According to DFT-PBEsol, KLuS2 (R-3m) (remark: without LO-TO splitting) has a maximum zone-center phonon frequency (no LO-TO splitting) of 281 cm^-1. As measured, KLuS2 (R-3m) has a highest zone-centre phonon of 287 cm⁻¹ (single crystal, 300 K, Raman). According to DFT-PBEsol, Ba4Se3Te (I4/mmm) (uniaxially strained by -0.5% along [110]) (remark: without LO-TO splitting) has a maximum zone-center phonon frequency (no LO-TO splitting) of 134 cm^-1. At the DFT-PBEsol level, MgZn5Te6 (P3m1) (under biaxial strain of +1.6% in the (10-10) plane) (remark: without LO-TO splitting) shows a maximum zone-center phonon frequency (no LO-TO splitting) of 278 cm^-1. At the DFT-PBEsol level, CsKNaSb (P-3m1) (-4.5% uniaxial deformation along [11-20], cell otherwise fixed) (remark: without LO-TO splitting) shows a maximum zone-center phonon frequency (no LO-TO splitting) of 170 cm^-1. According to DFT (r2SCAN), RbFeF6 (R-3m) (remark: without LO-TO splitting) has a maximum zone-center phonon frequency (no LO-TO splitting) of 682 cm^-1. At the DFT (r2SCAN) level, Sn (P2_1/m) (remark: without LO-TO splitting) shows a maximum zone-center phonon frequency (no LO-TO splitting) of 203 cm^-1. In experiments on Sn (β-Sn, I41/amd), the highest zone-centre phonon is 132.5 cm⁻¹ (Γ5 mode, neutron scattering). According to MACE-MPA-0 (machine-learned potential), BiNbO4 (C2/c) (under biaxial strain of +2% in the (001) plane) (remark: without LO-TO splitting) has a maximum zone-center phonon frequency (no LO-TO splitting) of 718 cm^-1. As measured, unstrained BiNbO4 (Pnna) has a highest zone-centre phonon of 894 cm⁻¹ (powder, Raman scattering at room temperature). At the DFT (LDA) level, YFCl2 (P6_3/mmc) (remark: without LO-TO splitting) shows a maximum zone-center phonon frequency (no LO-TO splitting) of 419 cm^-1. According to HISS, TaGeSe2 (P-6m2) (remark: without LO-TO splitting) has a maximum zone-center phonon frequency (no LO-TO splitting) of 301 cm^-1. At the DFT (r2SCAN) level, MgBeZnTe3 (P3m1) (remark: without LO-TO splitting) shows a maximum zone-center phonon frequency (no LO-TO splitting) of 455 cm^-1. At the DFT-PBEsol level, Pd2Cd5Cu (Cmmm) (remark: without LO-TO splitting) shows a maximum zone-center phonon frequency (no LO-TO splitting) of 192 cm^-1. At the hybrid DFT (HSE06) level, FrCsPb2F6 (Fm-3m) (remark: without LO-TO splitting) shows a maximum zone-center phonon frequency (no LO-TO splitting) of 413 cm^-1. At the vdW-DF3-opt2 level, B2 SrTe (remark: without LO-TO splitting) shows a maximum zone-center phonon frequency (no LO-TO splitting) of 80 cm^-1. At the DFT (r2SCAN) level, SrCo2As2 (I4/mmm) (remark: without LO-TO splitting) shows a maximum zone-center phonon frequency (no LO-TO splitting) of 277 cm^-1. According to DFT-PBEsol, Nb3IrPt2 (P4/mmm) (remark: without LO-TO splitting) has a maximum zone-center phonon frequency (no LO-TO splitting) of 235 cm^-1. According to MACE-MPA-0+D3(BJ) (machine-learned potential), Hg2GeTe4 (I-4) (+2.25% shear, axes [001] and [100]) (remark: without LO-TO splitting) has a maximum zone-center phonon frequency (no LO-TO splitting) of 199 cm^-1. At the MACE-MPA-0+D3(BJ) (machine-learned potential) level, NaAgIn2S4 (I-4) (at the lattice parameters of NaAgGa2S4) (remark: without LO-TO splitting) shows a maximum zone-center phonon frequency (no LO-TO splitting) of 387 cm^-1. At the DFT (r2SCAN) level, SrNiSi (P4/nmm) (under biaxial strain of -1% in the (001) plane) (remark: without LO-TO splitting) shows a maximum zone-center phonon frequency (no LO-TO splitting) of 365 cm^-1. At the DFT-PBEsol level, Heusler TiFe2Ge (at the lattice parameters of TiFe2Si) (remark: without LO-TO splitting) shows a maximum zone-center phonon frequency (no LO-TO splitting) of 325 cm^-1. At the DFT (r2SCAN) level, Pb4Cd2Se5Te (P-3m1) (under biaxial strain of +1.5% in the (0001) plane) (remark: without LO-TO splitting) shows a maximum zone-center phonon frequency (no LO-TO splitting) of 150 cm^-1. According to EAM (force field), TiCuAl2 (P4/mmm) (remark: doubtful: it relaxed to a cell whose proportions differ from the given one's by over 8%; without LO-TO splitting) has a maximum zone-center phonon frequency (no LO-TO splitting) of 301 cm^-1. At the DFT-PBEsol level, antiperovskite Co4N (uniaxially strained by -2% along [111]) (remark: without LO-TO splitting) shows a maximum zone-center phonon frequency (no LO-TO splitting) of 658 cm^-1. According to DFT-PBEsol, ZrNiCu (I4mm) (on the lattice of TiNiCu) (remark: without LO-TO splitting) has a maximum zone-center phonon frequency (no LO-TO splitting) of 302 cm^-1. According to DFT (r2SCAN), NaAlPH (P6_3mc) (pressure: 10 GPa) (remark: without LO-TO splitting) has a maximum zone-center phonon frequency (no LO-TO splitting) of 1826 cm^-1. At the hybrid DFT (HSE06) level, Zn2InNO2 (Cmc2_1) (remark: without LO-TO splitting) shows a maximum zone-center phonon frequency (no LO-TO splitting) of 604 cm^-1. At the DFT (r2SCAN) level, Rb2AsAgCl6 (Fm-3m) (at the lattice parameters of Rb2ScAgCl6) (remark: without LO-TO splitting) shows a maximum zone-center phonon frequency (no LO-TO splitting) of 276 cm^-1. At the DFT-PBEsol level, MgZn4SeTe4 (R3m) (remark: without LO-TO splitting) shows a maximum zone-center phonon frequency (no LO-TO splitting) of 293 cm^-1. At the DFT-PBEsol level, CaZn3Al (I4mm) (pressure: 2 GPa) (remark: without LO-TO splitting) shows a maximum zone-center phonon frequency (no LO-TO splitting) of 322 cm^-1. At the DFT (r2SCAN) level, Sc2RuNi (P4/mmm) (remark: without LO-TO splitting) shows a maximum zone-center phonon frequency (no LO-TO splitting) of 318 cm^-1. According to EAM (force field), A15 Ta3Au (Pm-3n) (+1% uniaxial strain along [001], other dimensions held) (remark: without LO-TO splitting) has a maximum zone-center phonon frequency (no LO-TO splitting) of 196 cm^-1. At the DFT-PBEsol level, LuLaC2 (R-3m) (remark: without LO-TO splitting) shows a maximum zone-center phonon frequency (no LO-TO splitting) of 422 cm^-1. At the DFT (r2SCAN) level, Al6TeO12 (R-3) (remark: without LO-TO splitting) shows a maximum zone-center phonon frequency (no LO-TO splitting) of 812 cm^-1.